DFT results

| compound | symmetry | case | theory | remark | result | experimental value |
|---|---|---|---|---|---|---|
| MnMo2W | F-43m, cubic | - | r²SCAN | without LO-TO splitting | highest zone-center phonon frequency 255 cm⁻¹ | - |
| tetragonal Heusler SnRh2Fe | - | - | HSE | - | volume 15 Å³ per atom | - |
| V2Ba2Se2OF2 | I4/mmm, tetragonal | under uniaxial strain of +0.75% in the [100] direction | SevenNet-0 (machine-learned potential) | not the ground state | lowest optical phonon at the zone centre (negative if imaginary) -191.6 cm⁻¹ | - |
| phi-In2Ag | I4/mcm, tetragonal | biaxial ε∥ = -1%, (001) plane | PET-MAD-S 1.6 (machine-learned potential) | - | volume 22 Å³ per atom | unstrained In2Ag (I4/mcm): volume 22.17 Å³/atom (diffraction) |